Simulation summary

Q: What does r2SCAN+D4 give for rock-salt NaBr (Fm-3m)?
A: The vL is 3.57 km s⁻¹, the shear wave velocity is 2.07 km s⁻¹ and the Debye temp. is 229 K.
When it is measured, the longitudinal speed of sound is 3.355 km/s (rock salt, 295 K, Hill average of single-crystal elastic constants, ultrasonic pulse), the transverse speed of sound is 1.885 km/s (298 K) and the Debye temperature is 224 K (calorimetric, from low-temperature T^3 dependence).

Q: What does DFT-LDA give for RuIn3 (P42/mnm)?
A: The vL is 4.56 km s⁻¹, the shear wave velocity is 2.56 km s⁻¹ and the Debye temp. is 303 K.
Experimentally, it has a Debye temperature of 258 K (single crystal, calorimetric, specific heat).

Task: estimate the r2SCAN meta-GGA result for face-centered cubic Pb.
Answer: vL 2.32 km s⁻¹ and shear wave velocity 0.993 km s⁻¹
Experiment gives it a longitudinal speed of sound of 2.25 km/s and a transverse speed of sound of 700 m/s (293 K).

Task: estimate the RPBE result for Ba (Im-3m).
Answer: vL 2.10 km s⁻¹, shear wave velocity 1.24 km s⁻¹ and Debye temp. 95.2 K
When Ba (Im-3m) is measured, the longitudinal speed of sound is 2.08 km/s (295 K), the transverse speed of sound is 1160 m/s (295 K) and the Debye temperature is 110 K (compiled low-temperature limit).

Task: estimate the BEEF-vdW result for ferroelectric TaLiO3.
Answer: vL 5.63 km s⁻¹, shear wave velocity 3.33 km s⁻¹ and Debye temp. 496 K
Experimentally, it has a longitudinal speed of sound of 6.19 km/s (acoustic velocity for backward Brillouin scattering), a transverse speed of sound of 3.514 km/s (trigonal, 298 K, Hill average of measured adiabatic single-crystal elastic constants) and a Debye temperature of 527.6 K (trigonal, 298 K, from elastic constants, Hill average of single-crystal elastic constants).

Q: What does DFT-LDA give for zinc-blende GaAs (F-43m)?
A: The vL is 4.98 km s⁻¹, the shear wave velocity is 2.90 km s⁻¹ and the Debye temp. is 339 K.
In experiments on it, the longitudinal speed of sound is 5.24 km/s, the transverse speed of sound is 3.35 km/s (single crystal, 300 K, piezoelectrically active shear mode) and the Debye temperature is 344 K (0 K).

Task: estimate the optB86b-vdW result for C40 VSi2 (P6422).
Answer: vL 8.95 km s⁻¹, shear wave velocity 5.64 km s⁻¹ and Debye temp. 792 K
In experiments on it, the longitudinal speed of sound is 8.76 km/s (by ultrasonic measurement), the transverse speed of sound is 5.535 km/s (ultrasonic) and the Debye temperature is 560 K (calorimetric).

Task: estimate the vdW-DF3-opt2 result for marcasite-type FeSe2 (Pnnm).
Answer: vL 5.96 km s⁻¹, shear wave velocity 3.65 km s⁻¹ and Debye temp. 470 K
Measurements on it find a Debye temperature of 366 K (calorimetric, low-temperature limit).

Q: What does revTPSS give for Rh (Fm-3m)?
A: The vL is 6.51 km s⁻¹, the shear wave velocity is 3.74 km s⁻¹ and the Debye temp. is 516 K.
In experiments on Rh (Fm-3m), the longitudinal speed of sound is 6190 m/s (fcc, 293 K), the transverse speed of sound is 3470 m/s and the Debye temperature is 480 K (fcc).

Q: What does DFT-LDA give for C15 Zn2Zr (Fd-3m)?
A: The vL is 5.17 km s⁻¹, the shear wave velocity is 2.82 km s⁻¹ and the Debye temp. is 375 K.
Measurements on Zn2Zr (Fd-3m) find a Debye temperature of 327 K (cubic Laves phase, MgCu2 type, polycrystal, calorimetric, at 0 K, zero field).

Task: estimate the revPBE result for marcasite-type CrSb2.
Answer: vL 4.18 km s⁻¹, shear wave velocity 2.48 km s⁻¹ and Debye temp. 283 K
When it is measured, the Debye temperature is 281 K (orthorhombic marcasite, single crystal, calorimetric, heat capacity).

Q: What does AM05 give for zinc-blende GaSb (F-43m)?
A: The vL is 4.07 km s⁻¹, the shear wave velocity is 2.39 km s⁻¹ and the Debye temp. is 256 K.
In experiments on it, the longitudinal speed of sound is 4.3 km/s, the transverse speed of sound is 2.52 km/s and the Debye temperature is 269 K (zincblende, calorimetric, low-temperature limit).

Q: What does BEEF-vdW give for spinel Cr2FeS4?
A: The vL is 5.86 km s⁻¹, the shear wave velocity is 3.21 km s⁻¹ and the Debye temp. is 407 K.
Measurements on Cr2FeS4 (Fd-3m) find a Debye temperature of 250 K (cubic spinel, Moessbauer Debye temperature, Moessbauer spectroscopy).

Task: estimate the MS2 result for zinc-blende HgSe (F-43m).
Answer: vL 2.92 km s⁻¹, shear wave velocity 1.29 km s⁻¹ and Debye temp. 139 K
Experimentally, it has a Debye temperature of 151 K (from elastic constants, 10 MHz pulse-echo elastic constants).

Q: What does r2SCAN+rVV10 give for Ti3SiC2 (P63/mmc)?
A: The vL is 9.36 km s⁻¹, the shear wave velocity is 5.76 km s⁻¹ and the Debye temp. is 828 K.
Experimentally, it has a longitudinal speed of sound of 9100 m/s (312 MAX phase), a transverse speed of sound of 5570 m/s, or 5.57 km/s (312 MAX phase) and a Debye temperature of 663 K (312 MAX phase, calorimetric).

Q: What does MS2 give for Er3Al5O12 (Ia-3d)?
A: The vL is 7.23 km s⁻¹, the shear wave velocity is 4.15 km s⁻¹ and the Debye temp. is 625 K.
Experiment gives it a Debye temperature of 630 K.